Simulation summary

MnBa2P2O8 [C2/m, No. 12], -1.6% biaxial strain in the (001) plane | DFT-r2SCAN | net magnetization: 0.38 Bohr magnetons per atom
Al3Cu2IrHf3 [P-62m, No. 189], at 12 GPa | DFT-r2SCAN | electronic density of states near the Fermi level (within about 0.2 eV): 0.582 states/eV per atom
Gd2S3-type Y2O3 [Pnma], +1.6% biaxial strain in the (001) plane | DFT-r2SCAN | CBM effective mass: 0.74 m_0
LaAlO3 [P3m1] | DFT-r2SCAN | atomic volume: 13.5 Å³ per atom; vs measured: LaAlO3 (Pm-3m): volume 11.11 Å³/atom (diffraction)
Sn3Nb2S10 [C2/m, No. 12], +3% shear strain between [010] and [100] | rVV10 | CBM effective mass: 1.61 m_0
La6ZnCuAl6Si4 [P-62m] | PET-MAD-S 1.6 (machine-learned potential) | modulus of rigidity (Hill average): 22.73 GPa | VRH-averaged elastic modulus E: 61.06 GPa | c11: 73.43 GPa | c12: 55.49 GPa | c13: 55.22 GPa | c33: 119.0 GPa
ScAgCr2O8 [I-4m2], at 12 GPa | DFT-HSE06 | calculated energy band gap: 1.44 eV
Mn8ZnCo3O16 [P-4m2, No. 115] | DFT-r2SCAN | largest local magnetic moment (spin contribution): 3.740 μ_B
HgZn3S4 [P3m1], +2% biaxial strain in the (0001) plane | MN12-SX | CBM effective mass: 0.17 m_0
PdPbCl6 [R-3m] | HSEsol | calculated lowest direct bandgap: 1.520 eV
chalcopyrite GaAgSe2 [I-42d, No. 122], +1.12% shear strain between [001] and [110] | r²SCAN50 | calculated lowest direct bandgap: 3.884 eV | median optical excitation energy: 8.483 eV; vs measured: unstrained GaAgSe2 (chalcopyrite, I-42d): band gap 1.8 eV (298 K, direct)
K2TeBrCl5 [I4mm, No. 107] | B3PW91 | calculated energy band gap: 3.43 eV
Al4CuLuGe2 [R-3m, No. 166] | DFT-PBEsol (remark: without LO-TO splitting) | highest optical phonon frequency at Γ: 314 1/cm
cubic ZnS | DFT-r2SCAN | mass per unit volume: 4.140 g/cm³ | mean nearest-neighbour distance: 2.333 Å | a: 5.387 Å | shortest interatomic distance involving Zn: 2.333 Å; vs measured: density 4.088 g/cm³ (sphalerite, at STP), a = 5.409 Å (sphalerite (zinc blende))
VAu2BaSe4 [I222, No. 23], no spin | DFT-HSE06 | calculated energy band gap: 0.00 eV
W2C [P-31m], -0.8% uniaxial strain along [0001] | PET-OMat-S (machine-learned potential) | E(ε) − E(0): 0.695 meV/atom | tension-positive uniaxial stress: -2.258 GPa
W2AlInS8 [C2/m], C2/m order with 100% unlike pairs | SevenNet-0 (machine-learned potential) | bulk modulus B0: 61 GPa
NiPd6 [C2/m, No. 12] | DFT-HSE06 | formation energy per atom: -0.16 eV/atom
Ca3AsBrCl2 [P4/mmm, No. 123], on the lattice of Ca3PBrCl2 | DFT-HSE06 | calculated lowest direct bandgap: 2.568 eV | modulus of rigidity (Hill average): 27.88 GPa | VRH-averaged elastic modulus E: 69.13 GPa | c11: 100.6 GPa | c12: 13.70 GPa | c13: 15.44 GPa
IrMn2 [Fd-3m, No. 227] | PBEsol+DMFT | calculated energy band gap: 0.00 eV
C2H6P10S2 [P-1, No. 2] | HSE06+D3(BJ) | atomic volume: 14.1 Å³ per atom
Na3PSe4 [Pmn21] | DFT-HSE06 | formation energy per atom: -0.81 eV/atom
Fe2Na6O5 [Cm, No. 8] | MACE-MPA-0 (machine-learned potential) | atomic volume: 15.8 Å³ per atom
ordered CdTe0.75S0.25 [Pm-3m, No. 221] | SCAN | atomic volume: 26.0 Å³ per atom